Computed values

Formula & Space group & Case & Method & Remark & Result & lab value \\
\hline
cubic perovskite cesium lead fluoride & - & - & PBE+D3(BJ) & - & volume per atom 23.5 Å^3/atom & volume = 22.12 Å³/atom (diffraction) \\
InGaO3 & R3m & - & DFT-PBEsol & without LO-TO splitting & maximum zone-center phonon frequency (no LO-TO splitting) 613 cm-1 & - \\
CdZnW2O8 & P2 & +1.6% biaxial strain in the (100) plane, other dimensions held & PBEsol+U & - & calculated lowest direct bandgap 2.973 eV & - \\
ordered W0.5Mo0.5O3 & P4mm & -1.6% biaxial strain parallel to (001) & DFT-PBEsol & doubtful & lattice parameter c 4.034 Å; d_min(Mo–first shell) 1.710 Å & - \\
wurtzite ZnTe & P63mc & - & Stillinger-Weber (force field) & - & volume per atom 28.4 Å^3/atom & volume = 27.59 Å³/atom (diffraction) \\
Ga2PI & P3m1 & - & rVV10 & - & volume per atom 30.8 Å^3/atom & - \\
chromium niobate & Cmmm & - & RPBE & - & N(E) within ~0.2 eV of EF 0.141 states/eV per atom; electron spin polarization in an energy window around EF 98.70 %; largest single-site spin moment (m_max) 2.739 μ_B & - \\
TiMoN2 & P4/mmm & - & DFT-PBEsol & doubtful: it includes the strain energy of another functional's geometry & enthalpy of formation -1.08 eV atom⁻¹ & - \\